Calculated properties

the study of a defect (r2SCAN, against HSE06's band edges) predicts that the Agᵢ defect in chalcopyrite CuInSe₂ [I4̄2d] has a mid-gap defect formation energy in the most favourable chemical-potential limit of 1.15 eV and a ΔEf of the interstitial (EF at mid-gap, μ of the pure element) of 1.15 eV.
r2SCAN+rVV10 gives BaSn₂P₂ [R3̄m] a ρ of 5.29 g cm⁻³, a decomposition energy ΔEd (compound minus competing phases) of 5 meV per atom and a cohesive energy (E_coh) of 3.85 eV per atom.
r2SCAN predicts that the (103) surface plane of CaRh₂Si₂ [I4/mmm] has a surface energy per unit area of 1.4 J m⁻².
r2SCAN gives Na2Zn3F8 [C2/m] a rigidity modulus of 20 GPa and a Young's modulus E of 54 GPa.
r2SCAN+rVV10 gives MgHfO₃ [R3c] a ρ of 7.42 g cm⁻³, a decomposition energy ΔEd (compound minus competing phases) of 44 meV per atom and a cohesive energy (E_coh) of 6.92 eV per atom.
r2SCANh gives Hf₂ZrN₄ [C2/m] a volume per atom of 13 Å³ per atom.
LDA gives a dilute Ru solute in Ti4CN3 [Pm-3m] a ΔH_sol(Ru) of 2.64 eV, a heat of solution of ruthenium at its solubility limit of 2.64 eV and a ΔV_rel(Ru) of 0.2 Å^3.
r2SCANh gives In7Ga24VN32 [P-43m] a formation energy of -0.5 eV per atom.
r2SCAN+rVV10 gives Rb₃BiBr₆ [Pnma] a rigidity modulus of 7 GPa and a Young's modulus E of 19 GPa.
r2SCAN, against HSE06's band edges gives interstitial Cd in delafossite CuAlO2 [R-3m] a donor ionisation energy (EC − ED) of 1.11 eV and a deepest defect energy level (above the VBM or below the CBM, whichever is closer) of 1.72 eV.
r2SCAN predicts that ZrTi₂N₄ [Pnma] has a formation energy of -1.7 eV per atom.
r2SCAN gives Sr₃₂ZrV₇N₃₂ [P1] (remark: the magnetic order is undecided) a highest magnetic moment on any atom of 0.03 Bohr magnetons and a magnetisation μ0M of 0.01 T.
r2SCAN predicts that CaMg₂Ni₉ [R3̄m] has a computed band gap of 0.0 eV.
r2SCAN gives α-LiAlO₂ [R3̄m] a hole polaron level depth (ε_pol − E_VBM) of 2.25 eV and a hole self-trapping energy of 0.733 eV.
r2SCAN gives Mn₃Co₂ [P4₁32] a bulk modulus B0 of 118 GPa.
the study of a defect (r2SCAN, against HSE06's band edges) predicts that the Ru(Si) defect in 6H-SiC [P6₃mc] has a mid-gap defect formation energy in the most favourable chemical-potential limit of 4.20 eV and a ΔHf of the defect at EF = E_VBM + Eg/2 on its energetically preferred site, in its most favorable growth limit of 4.18 eV.
r2SCAN, against HSE06's band edges predicts that the Ge(V) defect in SnV₄O₁₂ [C2] has a donor ionisation energy (EC − ED) of 2.45 eV, an acceptor charge transition level referenced to the VBM of 1.79 eV, a deepest defect energy level (above the VBM or below the CBM, whichever is closer) of 1.79 eV, a defect PL peak position of 1.55 eV and a classical capture barrier of 0.46 eV.
r2SCAN gives the (001) surface plane of ZrNbO₄ [C2/m] a surface energy per unit area of 0.8 J m⁻².
r2SCAN gives Bi₁₅ScO₂₄ [Pm] an electron effective mass for density of states calculations of 0.36 m_0, a density of states effective mass of holes mdh of 3.80 m_0, a minimum interband spacing to the next-higher band over near-edge electron states of 0.47 eV, an electron effective mass in the lightest direction of 0.33 m_0, a m*e along the heaviest axis of 0.44 m_0 and an energy of the lowest opposite-spin conduction state above the conduction band minimum of 0.00 eV.
r2SCAN+rVV10 predicts that YGa2 [P6/mmm] has a magnetization M of 0.0 Bohr magnetons per atom.
r2SCAN gives Zr5BN4 [I4/m] a surface energy of the most stable facet and termination in the N-rich limit of 1.57 J m⁻².
r2SCAN predicts that BaBiO3 [Pm-3m] has a formation energy of -2.0 eV per atom.
HSE06 predicts that Ca₃Ti₂O₇ [Cmc2₁] has a computed Eg (direct) of 4.11 eV. Experimentally, it has a band gap of 3.94 eV (single crystal, 300 K, optical absorption).
band alignment in G0W0 (on r2SCAN's bands) gives the (011) surface plane of TlAlI₄ [P2₁/c] (remark: about 0.3 eV less on a face of like energy) an E_vac − E_VBM at the G0W0 level of 8.03 eV and a one-shot GW electron affinity at the most stable facet of 2.65 eV.